| Crystal | Symmetry | Case | Method | Remark | Result | experiment |
|---|---|---|---|---|---|---|
| HgPb3Se2Te2 | R3m, No. 160 | - | HSE | - | density ρ 8.314 g cm⁻³; nearest-neighbor distance averaged over all atoms 2.988 Å; cell length a 4.434 Å; lattice parameter c 43.48 Å; mean distance d_avg of the 6 nearest atoms from the Hg site 3.037 Å | - |
| CrWO4 | P-1, No. 2 | - | r²SCAN | - | density ρ 7.928 g cm⁻³; nearest-neighbor distance averaged over all atoms 1.923 Å; cell length a 4.607 Å; lattice constant b 4.966 Å; lattice parameter c 5.500 Å; mean distance d_avg of the 4 nearest atoms from the Cr site 1.968 Å | - |
| Ru2Ni | Pnma, No. 62 | - | r²SCAN | - | density ρ 11.41 g cm⁻³; nearest-neighbor distance averaged over all atoms 2.580 Å; cell length a 5.228 Å; lattice constant b 3.682 Å; lattice parameter c 7.884 Å; mean distance d_avg of the 12 nearest atoms from the Ru site 2.614 Å | - |
| ZrRuSb | P31m, No. 157 | - | r²SCAN | - | density ρ 9.069 g cm⁻³; nearest-neighbor distance averaged over all atoms 2.711 Å; cell length a 6.821 Å; lattice parameter c 4.281 Å; mean distance d_avg of the 9 nearest atoms from the Sb site 2.838 Å | - |
| half-Heusler TiPtSn | - | - | GGA-PBEsol | - | density ρ 10.30 g cm⁻³; nearest-neighbor distance averaged over all atoms 2.666 Å; cell length a 6.156 Å; mean distance d_avg of the 4 nearest atoms from the Ti site 2.666 Å | a = 6.16 Å (diffraction) |
| AuSi2 | I4/mmm, No. 139 | - | r²SCAN | - | density ρ 8.160 g cm⁻³; nearest-neighbor distance averaged over all atoms 2.488 Å; cell length a 3.703 Å; lattice parameter c 7.513 Å; minimum distance from Au to any other atom 2.521 Å | - |
| Y8FeSb3Te4 | R-3m | - | r²SCAN | - | density ρ 5.857 g cm⁻³; nearest-neighbor distance averaged over all atoms 2.943 Å; cell length a 8.634 Å; lattice parameter c 21.64 Å; mean distance d_avg of the 6 nearest atoms from the Fe site 2.744 Å | - |
| CoNi4Cu3 | Cmmm, No. 65 | - | r²SCAN | - | density ρ 9.221 g cm⁻³; nearest-neighbor distance averaged over all atoms 2.454 Å; cell length a 6.853 Å; lattice constant b 7.146 Å; lattice parameter c 3.562 Å; mean distance d_avg of the 12 nearest atoms from the Cu site 2.492 Å | - |
| Cr2Ir3Zn | P4/mmm, No. 123 | - | GGA-PBEsol | - | density ρ 15.85 g cm⁻³; nearest-neighbor distance averaged over all atoms 2.574 Å; cell length a 2.692 Å; lattice parameter c 10.78 Å; mean distance d_avg of the 12 nearest atoms from the Cr site 2.618 Å | - |
| helium | P63/mmc, No. 194 | - | r²SCAN+D3(BJ) | doubtful | density ρ 0.449 g cm⁻³; nearest-neighbor distance averaged over all atoms 2.754 Å; cell length a 2.754 Å; lattice parameter c 4.505 Å; mean distance d_avg of the 12 nearest atoms from the He site 2.756 Å | - |
| Ti3SSe3Te2 | P3m1, No. 156 | - | r²SCAN+D3(BJ) | - | density ρ 5.327 g cm⁻³; nearest-neighbor distance averaged over all atoms 2.564 Å; cell length a 3.581 Å; lattice parameter c 18.74 Å; mean distance d_avg of the 6 nearest atoms from the Ti site 2.600 Å | - |
| FeCu2Zn | P4/mmm | - | GGA-PBEsol | doubtful | density ρ 8.758 g cm⁻³; nearest-neighbor distance averaged over all atoms 2.536 Å; cell length a 2.555 Å; lattice parameter c 7.213 Å; mean distance d_avg of the 12 nearest atoms from the Fe site 2.539 Å | - |
| Mn3Co4Ga | I41/amd, No. 141 | - | r²SCAN | - | density ρ 8.537 g cm⁻³; nearest-neighbor distance averaged over all atoms 2.446 Å; cell length a 5.686 Å; lattice parameter c 11.32 Å | - |
| CuIn4 | Im-3m, No. 229 | - | r²SCAN | - | density ρ 7.182 g cm⁻³; nearest-neighbor distance averaged over all atoms 2.698 Å; cell length a 6.230 Å; mean distance d_avg of the 8 nearest atoms from the Cu site 2.698 Å | - |
| TaMo2 | Fd-3m, No. 227 | - | r²SCAN | doubtful | density ρ 12.18 g cm⁻³ | - |
| VB4 | Immm, No. 71 | - | GGA-PBEsol | - | density ρ 4.048 g cm⁻³; nearest-neighbor distance averaged over all atoms 1.840 Å; cell length a 2.876 Å; lattice constant b 4.827 Å; lattice parameter c 5.565 Å; mean distance d_avg of the 12 nearest atoms from the V site 2.199 Å | - |
| PdCo2Pt5Ni2 | P2/m, No. 10 | - | GGA-PBEsol | - | density ρ 16.43 g cm⁻³; nearest-neighbor distance averaged over all atoms 2.602 Å; cell length a 4.572 Å; lattice constant b 2.685 Å; lattice parameter c 10.91 Å; angle β between the conventional lattice vectors a and c 96.55 deg | - |
| CuPt-type copper gallium sulfide | - | - | r²SCAN | - | density ρ 4.361 g cm⁻³; nearest-neighbor distance averaged over all atoms 2.243 Å | CuGaS2 (gallite, I-42d): density = 4.35 g/cm³ (calculated from X-ray cell) |
| Cr4WC4N | R-3m, No. 166 | - | r²SCAN | - | density ρ 8.065 g cm⁻³; nearest-neighbor distance averaged over all atoms 2.095 Å; cell length a 2.997 Å; lattice parameter c 36.05 Å; mean distance d_avg of the 6 nearest atoms from the Cr site 2.097 Å | - |
| Ru2FeNiAl4 | P4mm, No. 99 | - | r²SCAN | - | density ρ 6.898 g cm⁻³; nearest-neighbor distance averaged over all atoms 2.525 Å; cell length a 3.005 Å; lattice parameter c 11.32 Å; mean distance d_avg of the 14 nearest atoms from the Fe site 2.703 Å | - |
| FeCo4Ga3 | Pmmm, No. 47 | - | r²SCAN | doubtful | density ρ 8.904 g cm⁻³; nearest-neighbor distance averaged over all atoms 2.460 Å; cell length a 2.899 Å; lattice constant b 4.018 Å; lattice parameter c 8.017 Å; mean distance d_avg of the 8 nearest atoms from the Fe site 2.472 Å | - |
| AgBi2PSe2 | I-4m2, No. 119 | - | r²SCAN | - | density ρ 6.077 g cm⁻³; nearest-neighbor distance averaged over all atoms 2.737 Å; cell length a 4.590 Å; mean distance d_avg of the 4 nearest atoms from the Bi site 2.828 Å | - |
| MnPtCo4 | Cmmm, No. 65 | - | r²SCAN | - | density ρ 11.09 g cm⁻³; nearest-neighbor distance averaged over all atoms 2.470 Å; cell length a 3.653 Å; lattice constant b 10.94 Å; lattice parameter c 3.643 Å; mean distance d_avg of the 12 nearest atoms from the Co site 2.554 Å | - |
| Pb4Hg2SeTe5 | Cm, No. 8 | - | r²SCAN | - | density ρ 7.066 g cm⁻³; nearest-neighbor distance averaged over all atoms 2.879 Å; cell length a 15.86 Å; lattice constant b 4.526 Å; lattice parameter c 12.90 Å; angle β between the conventional lattice vectors a and c 98.75 deg | - |
| Na2LaRuO6 | Fm-3m | - | r²SCAN | - | density ρ 4.253 g cm⁻³; nearest-neighbor distance averaged over all atoms 2.139 Å; cell length a 8.418 Å; mean distance d_avg of the 12 nearest atoms from the Na site 2.985 Å | - |
| YSc4BN6 | P2/m, No. 10 | - | r²SCAN | - | density ρ 4.418 g cm⁻³; nearest-neighbor distance averaged over all atoms 2.118 Å; cell length a 5.605 Å; lattice constant b 3.082 Å; lattice parameter c 7.929 Å; angle β between the conventional lattice vectors a and c 93.97 deg | - |
| Ga4SeS3 | Cmmm, No. 65 | - | r²SCAN | - | density ρ 5.115 g cm⁻³; nearest-neighbor distance averaged over all atoms 2.606 Å; cell length a 7.523 Å; lattice constant b 10.46 Å; lattice parameter c 3.747 Å; mean distance d_avg of the 6 nearest atoms from the Ga site 2.641 Å | - |
| Ta2HfS4Te2 | P3m1, No. 156 | - | r²SCAN+D3(BJ) | - | density ρ 7.656 g cm⁻³; nearest-neighbor distance averaged over all atoms 2.622 Å; cell length a 3.366 Å; lattice parameter c 20.42 Å; mean distance d_avg of the 6 nearest atoms from the Hf site 2.913 Å | - |
| AlTiPt6 | P4/mmm | - | r²SCAN | - | density ρ 17.34 g cm⁻³; nearest-neighbor distance averaged over all atoms 2.756 Å; cell length a 3.910 Å; lattice parameter c 7.801 Å; mean distance d_avg of the 12 nearest atoms from the Al site 2.769 Å | - |
| Hg4ZnTe5 | R-3m, No. 166 | - | r²SCAN | - | density ρ 9.122 g cm⁻³; nearest-neighbor distance averaged over all atoms 2.992 Å; cell length a 4.245 Å; lattice parameter c 52.69 Å; mean distance d_avg of the 6 nearest atoms from the Hg site 3.047 Å | - |
| Mg2CdZnS4 | Cm, No. 8 | Cm-ordered | HSE | - | density ρ 3.258 g cm⁻³; nearest-neighbor distance averaged over all atoms 2.410 Å; cell length a 6.937 Å; lattice constant b 12.00 Å; lattice parameter c 13.23 Å; angle β between the conventional lattice vectors a and c 99.97 deg | - |
| SbTeSe3 | P21/m | at 6 GPa | r²SCAN | - | density ρ 6.455 g cm⁻³; nearest-neighbor distance averaged over all atoms 2.678 Å; shortest Se–neighbor distance in the first coordination shell 2.607 Å; maximum first-shell bond length around selenium 3.412 Å; volumetric strain -18.70 % | - |